Simulation summary

compound	symmetry	system	method	remark	result	experiment
NdPdSb2	P4/nmm, #129	-	PBEsol+SOC	-	mean density of states in a window of roughly ±0.4 eV centred on EF 1.880 states/eV per atom; largest on-site spin moment 3.021 Bohr magnetons; largest absolute orbital contribution to an atom's magnetic moment 2.295 Bohr magnetons	-
Cs2LaBiSe4	P2/m	Ge substituting for Bi, 1 in 4	DFT-PBEsol	-	total magnetic moment per cell 0.978 Bohr magnetons; largest on-site spin moment 0.158 Bohr magnetons	-
BaAl2Te4	P4/nbm, #125	(100) slab, 16.9 Å film	HISS	-	EA 3.46 eV	-
LaC8	P6/mmm, #191	(10-11) slab, 12.7 Å film	DFT-r2SCAN	-	mean density of states in a window of roughly ±0.2 eV centred on EF 0.169 states/eV per atom	-
IrPdSi	F-43m, #216	neutral H in an interstitial position, 48-atom cell	DFT-HSE06	-	mean density of states in a window of roughly ±0.4 eV centred on EF 0.274 states/eV per atom	-
CaAg2Sn	Pmmn, #59	(100) slab, 12.2 Å film	DFT-HSE06	-	work function Φ 3.75 eV	-
Ca2Pd6Sb	C2/m	(100) surface, 4.7 Å film	PET-MAD-S 1.6 (machine-learned potential)	-	surface formation energy 1.21 J m⁻²	-
Zn5S2Te3	I-4m2, #119	(100) slab, 6.2 Å film	DFT-HSE06	doubtful: the cells may differ in a second way, such as a distortion that only some of them made, so their differences needn't come from the stated change	surface formation energy 0.33 J m⁻²	-
VW8	I4/mmm, #139	(100) slab, 14.1 Å film	r²SCAN+rVV10	-	surface formation energy 4.70 J m⁻²	-
Ba2ZnAgPb2	C2/m, #12	-	SevenNet-l3i5 (machine-learned potential)	-	Voigt–Reuss–Hill shear modulus 13.02 GPa; isotropic Young's modulus in the Voigt–Reuss–Hill (VRH) scheme 34.52 GPa; highest Gamma-point phonon wavenumber of the calculated cell 131.7 cm-1; enthalpy of mixing ΔH_mix from the P63/mmc end members BaZnPb and BaAgPb -7.366 meV atom⁻¹; Poisson's ratio (Hill) 0.326; longitudinal sound velocity vl (polycrystalline) 2.697 km/s	-
Ta2Ru3IrAl2	P4mm, #99	(110) slab, 10.8 Å film	DFT-HSE06	-	calculated electronic band gap 0.00 eV	-
HgZn3Se4	P3m1, #156	Ag on the Hg site, 1 in 4	DFT-HSE06	doubtful	calculated widest DOS gap near the Fermi level EF 1.172 eV; total magnetic moment per cell 0.000 Bohr magnetons; largest on-site spin moment 0.000 Bohr magnetons	-
RuNi4Al5	C2/m, #12	(100) slab, 17.8 Å film	DFT-HSE06	-	mean density of states in a window of roughly ±0.2 eV centred on EF 0.278 states/eV per atom	-
Sc6RuGe2	P-62m, #189	(10-10) slab, 6.2 Å film	DFT-PBEsol	-	work function Φ 3.17 eV	-
U2MoWB8	Amm2, #38	-	DFT-r2SCAN	doubtful	net magnetic moment μ 0.31 μB/atom	-
LiBa3Nb2O9	P-3m1, #164	neutral Li on the Ba site (site 1 of 2), 45-atom cell, from the pure elements	BEEF-vdW	doubtful: it includes the strain energy of another functional's geometry	energy of formation 4.80 eV	-
Y2NBi	P4/nmm	-	DFT-r2SCAN	-	mean density of states in a window of roughly ±0.4 eV centred on EF 0.088 states/eV per atom	-
SrPdP	P213, #198	(001) slab, 12.7 Å film	DFT-HSE06	doubtful: it includes the strain energy of another functional's geometry	surface formation energy 0.95 J m⁻²	-
Ti3PtSi4	Pm, #6	Mo on the Ti site (site 3 of 3), 1 in 12	DFT-PBEsol	-	substitution energy 0.97 eV	-
YAlGeO5	Pbam	-	DFT (LDA)	doubtful: it includes the strain energy of another functional's geometry	ΔEf -3.13 eV per atom	-
chalcopyrite silver aluminum sulfide	-	Bi on the S site, 1 in 16	DD-RSH-CAM	-	calculated HOMO-LUMO energy gap ΔEHL 1.384 eV; total magnetic moment per cell 1 Bohr magnetons; largest on-site spin moment 0.275 Bohr magnetons	-
Ba5Ta4O15	P-3m1, #164	Zr on the Ta site (3-fold site), 1 in 4	MVS	-	calculated widest DOS gap near the Fermi level EF 3.547 eV; calculated HOMO-LUMO energy gap ΔEHL 0.000 eV	undoped Ba5Ta4O15 (P-3m1): band gap 3.98 eV (powder, UV-vis diffuse reflectance)
YHf4Co5	P4/mmm	(101) surface, 9.2 Å film	DFT-HSE06	-	net magnetic moment μ 0.43 μB/atom	-
Zr4FeGa	P4/mcc, #124	neutral Ga interstitial, 24-atom cell	DFT-r2SCAN	-	mean density of states in a window of roughly ±0.4 eV centred on EF 1.003 states/eV per atom	-
KRbCd2F6	Fm-3m	-	DFT-PBEsol	doubtful: the cell and its end members may not have kept one structure	enthalpy of mixing ΔH_mix from the Pm-3m end members RbCdF3 and KCdF3 0.221 meV atom⁻¹	-
Hf2Nb2In	I4/mmm, #139	Mg on the In site, 1 in 5	PET-OMAD-S (machine-learned potential)	-	substitution energy 0.60 eV	-
FeCoHfSi2	I-4m2, #119	Mn on the Co site, 1 in 5	optPBE-vdW	-	mean density of states in a window of roughly ±0.4 eV centred on EF 0.594 states/eV per atom; near-EF spin polarization -7.99 %; total magnetic moment per cell 2.34 Bohr magnetons; largest on-site spin moment 1.679 Bohr magnetons	-
Pt3Al	Pm-3m	(311) surface, 5.8 Å film	DFT-r2SCAN	doubtful: the cells may differ in a second way, such as a distortion that only some of them made, so their differences needn't come from the stated change	⟨dNN⟩ 2.543 Å; vertical distance between the film's topmost and bottommost nuclei 4.522 Å; minimum nearest-neighbour distance 2.423 Å	-
TiIrAl5	P4/mmm, #123	Ag on the Ir site, 1 in 4	DFT (LDA)	-	mean density of states in a window of roughly ±0.4 eV centred on EF 0.481 states/eV per atom	-
Nb3Mo3AgAl	R3, #146	neutral Ag monovacancy, 32-atom cell	DFT-r2SCAN	-	mean density of states in a window of roughly ±0.4 eV centred on EF 0.946 states/eV per atom	-
Ca2Pd3AgSb4	C222	Li substituting for Pd (5-fold site), 1 in 9	PET-OMat-S (machine-learned potential)	-	substitution energy 0.38 eV	-
hexagonal gadolinium oxysulfide	-	(11-20) slab, 7.6 Å film	HSE03	-	ionization potential (IP) 4.86 eV	-